First-principles data

DFT (LDA) predicts that VMnCoNi in Pmmm has a total magnetic moment per atom of 0.3 μB/atom.
DD-r2SCANH predicts that okayamalite (Ca2B2SiO7) has a calculated direct gap Eg,dir of 9.583 eV.
DFT-HSE06 gives CdHg2Te3 in F222 (remark: doubtful: it includes the strain energy of another functional's geometry) a heat of formation of -0.1 eV/atom.
EV93 gives LiY2RuO6 in P21/c a calculated Eg of 0.6 eV.
DFT-r2SCAN gives Ca4Ag3Ge in R-3m a unit cell dimension a of 5.158 angstrom, a unit-cell parameter c of 25.65 angstrom, a crystal density of 4.692 g/cc, a mean nearest-neighbour distance of 3.126 angstrom, a shortest Ca–neighbor distance in the first coordination shell of 3.100 angstrom and a distance from calcium to the furthest atom in its first coordination sphere of 3.661 angstrom.
PET-OMAD-S+D3(BJ) (machine-learned potential) gives BiGaWO6 in P312 an elastic constant C44 of 68.14 GPa, a Poisson's ratio νH in the Hill approximation of 0.310, a polycrystalline longitudinal sound velocity of 5.182 km s⁻¹, an aggregate shear-wave velocity VS of 2.719 km s⁻¹ and a Debye temperature derived from elastic moduli of 390.7 K.
DFT-r2SCAN gives ordered PbSnSe0.25Te1.75 in R3m (remark: doubtful) a me* of 0.14 m₀.
DFT-PBEsol gives SrCaSn2O6 in Pmn21 a me* of 0.40 m₀.
DFT-HSE06 gives Cd3S2Te in Cc an E − E(Imm2 ordering) of -1.504 meV atom⁻¹.
PET-OMat-S (machine-learned potential) gives V3CP in Cmcm (+1% biaxial strain in the (001) plane, other dimensions held) a strain energy of 3.208 meV atom⁻¹ and an average in-plane stress (tensile positive) of 4.420 GPa.
DFT-PBEsol predicts that La3Ni2C6 in I4/mmm has a lowest zone-centre optic mode frequency (negative when imaginary) of -487.2 cm-1.
DFT-PBEsol gives ordered In0.6Ga0.4As0.2Sb0.8 in R3m (biaxially strained by +1% in the (0001) plane) an average DOS within approximately ±0.2 eV of the Fermi level of 0.048 states/eV per atom, a strain energy of 1.757 meV atom⁻¹ and an average in-plane stress (tensile positive) of 0.940 GPa.
SevenNet-l3i5 (machine-learned potential) gives Na2TiFCl4 in P4/mmm a V/N of 23 Å³/atom.
MACE-MPA-0 (machine-learned potential) gives Ta2In3 in P4/m a lowest zone-centre optic mode frequency (negative when imaginary) of 54.14 cm-1.
DFT-r2SCAN gives LaIrSi in P213 (at 1 GPa) a unit cell dimension a of 6.394 angstrom, a crystal density of 9.125 g/cc, a mean nearest-neighbour distance of 2.595 angstrom, a shortest Ir–neighbor distance in the first coordination shell of 2.331 angstrom, a distance from iridium to the furthest atom in its first coordination sphere of 2.331 angstrom and a ΔV/V0 of -0.845 %. When LaIrSi (P213) at ambient pressure is measured, a = 6.363 Å.
DFT-r2SCAN gives AgInSb in I4mm a heat of formation of 0.1 eV/atom.
HISS predicts that C10H6Ga2F4N4 in C2/m (+1.5% uniaxial strain along [001]) (remark: doubtful) has a mh* (harmonic average over directions) of 3.088 m₀.
evGW@r2SCAN predicts that Hf2N2O in I4/mmm has a calculated Eg of 3.5 eV.
DFT-HSE06 predicts that TiFe6Ge4Si2 in P6/mmm has a degree of spin polarisation around EF of 3.72 %.
DFT-PBEsol gives TaNb2Mo13 in P4/mmm a V/N of 16 Å³/atom.
DFT-HSE06 predicts that Ta2Se3 in P21/m ((100) biaxial strain, ε∥ = +1.5%, ε⊥ = 0) has an average DOS within approximately ±0.2 eV of the Fermi level of 0.283 states/eV per atom, a strain energy of 4.809 meV atom⁻¹ and an average in-plane stress (tensile positive) of 2.580 GPa.
MACE-MPA-0 (machine-learned potential) predicts that FeCo2Ge in P4/mmm has a lowest zone-centre optic mode frequency (negative when imaginary) of 141.2 cm-1.
PBEsol+SOC gives IrNi2Cu2Al5 in P4mm an average DOS within approximately ±0.2 eV of the Fermi level of 0.272 states/eV per atom.
AM05 gives PdPt4Ni3 in I4/mmm (remark: doubtful: it includes the strain energy of another functional's geometry) a heat of formation of -0.1 eV/atom.
DFT-r2SCAN predicts that MoRu6Co3 in P3m1 (biaxially strained by +3% in the (10-10) plane) has a strain energy of 24.36 meV atom⁻¹ and an average in-plane stress (tensile positive) of 10.48 GPa.
DFT-r2SCAN predicts that TiCoIrAl in P4222 (in the TiCoNiAl lattice) has an elastic constant C13 of 235.0 GPa, an elastic constant C33 of 393.7 GPa, an elastic constant C44 of 162.9 GPa, a max. atomic spin moment ms of 1.189 μB, a Poisson's ratio νH in the Hill approximation of 0.311 and a polycrystalline longitudinal sound velocity of 6.466 km s⁻¹.
DFT-PBEsol predicts that cubic Bi2Sn2O7 (+1% axial strain in the [110] direction) has a V/N of 14 Å³/atom.
DFT-r2SCAN predicts that ordered Cd0.75Hg0.25S in R3m ((11-20) biaxial strain, ε∥ = +3%, ε⊥ = 0) has an absorption edge at α = 10 μm⁻¹ of 2.447 eV, a R at 589 nm of 20.41 %, an index of refraction n for 589 nm light of 2.603, an Im(ñ) at 589 nm of 0.316, an index of refraction n for 193 nm light of 2.034 and an Im(ñ) at 193 nm of 1.585.
DFT-HSE06 predicts that MnCd7SeTe7 in Pmm2 has a heat of formation of -0.6 eV/atom.
DFT-r2SCAN predicts that SrTeWO6 in P3 (in the BaTeWO6 lattice) has a me* of 1.93 m₀.
HSE06+D3(BJ) predicts that BiAs7S12 in Pm ((010) biaxial strain, ε∥ = +1.6%, ε⊥ = 0) has a calculated direct gap Eg,dir of 1.700 eV.
OFR2 gives TaNbW4Mo2 in P-4m2 an average DOS within approximately ±0.2 eV of the Fermi level of 0.413 states/eV per atom.